DFT results

Crystal; Space group; Method; Volume [Å3/atom]; lab value
BGeLiO₄; I2₁2₁2₁; r2SCAN; 9; BGeLiO4 (Fmm2): volume 9.97 Å³/atom (diffraction)
AuGaTe₄Zn₂; P4̄2c; r²SCAN+rVV10; 29; -